{"compound": "Gd₂CuO₄", "space_group": "I4/mmm", "system": "uniaxial strain ∥ [100]: -2.4%", "method": "HSE03", "magnetic moment [μB/atom]": 1.99}
{"compound": "KNbS₂", "space_group": "P6̄m2", "method": "vdW-DF-C09", "formation energy [eV/atom]": -1.58}
{"compound": "SiGeS₄", "space_group": "I4̄", "system": "-2% biaxial strain parallel to (100)", "method": "HSE06", "remark": "doubtful", "hole mass (harmonic mean over directions) [m_e]": 1.112}
{"compound": "BaAgSi₆", "space_group": "P4/mmm", "system": "fixed BaAgGa₆ cell", "method": "SOGGA11", "density of states within about 0.2 eV of the Fermi level [states/eV per atom]": 0.472}
{"compound": "C₈H₁₀", "space_group": "P2₁/c", "system": "2 GPa", "method": "HSE06+D3", "remark": "doubtful", "hole mass (harmonic mean over directions) [m_e]": 3.639}
{"compound": "C5H6N2O5", "space_group": "P-1", "system": "at 6 GPa", "method": "HSE06+D3", "density [g/cm³]": 2.192, "mean distance to the nearest neighbour [Å]": 1.114, "shortest distance from C to its first shell of neighbours [Å]": 1.072, "longest distance from C to its first shell of neighbours [Å]": 1.480, "change in volume [%]": -19.86}
{"compound": "Cd2Pd6B", "space_group": "Fm-3m", "method": "HSE03", "density of states within about 0.2 eV of the Fermi level [states/eV per atom]": 0.205}
{"compound": "Ti₂ZrMoC₄", "space_group": "C2/m", "method": "PET-OMat-S (machine-learned potential)", "formation energy [eV/atom]": -0.66}
{"compound": "Lu₂AsTe", "space_group": "P6₃/mmc", "method": "r2SCAN", "density of states within about 0.2 eV of the Fermi level [states/eV per atom]": 0.407, "shear modulus (Hill average) [GPa]": 52.46, "Young's modulus (Hill average) [GPa]": 129.0, "elastic constant C11 [GPa]": 135.4, "elastic constant C12 [GPa]": 44.29, "elastic constant C13 [GPa]": 54.21}
{"compound": "C₁₈H₁₂N₄", "space_group": "P1̄", "system": "+1.5% biaxial strain parallel to (001)", "method": "PET-OMat-S+D3(BJ) (machine-learned potential)", "volume [Å³/atom]": 10.7, "experiment": "unstrained C18H12N4 (P-1): volume 11.19 Å³/atom (295 K, diffraction)"}
{"compound": "Ba₂VO₃", "space_group": "C2/m", "method": "HISS", "magnetic moment [μB/atom]": 0.00}
{"compound": "MnPb₄", "space_group": "Fmmm", "system": "fixed MnSn₄ cell", "method": "PBEsol+SOC", "magnetic moment [μB/atom]": 0.00}
{"compound": "Rh4NiMn5", "space_group": "P3m1", "method": "r2SCAN+rVV10", "magnetic moment [μB/atom]": 2.09}
{"compound": "RbKNaBi", "space_group": "P6₃mc", "method": "r2SCAN", "onset of strong absorption (10 per μm) [eV]": 1.750, "reflectance at 589 nm [%]": 38.35, "refractive index at 589 nm": 3.281, "extinction coefficient at 589 nm": 1.721, "refractive index at 193 nm": 0.790, "extinction coefficient at 193 nm": 0.801}
{"compound": "CsPH", "space_group": "C2/m", "method": "SCAN", "hole mass (harmonic mean over directions) [m_e]": 0.627}
{"compound": "Ti₂VSSe₅", "space_group": "P3m1", "method": "rev-vdW-DF2", "density of states within about 0.2 eV of the Fermi level [states/eV per atom]": 0.411, "spin polarisation near the Fermi level [%]": 26.97, "largest spin moment on one atom [μB]": 1.079}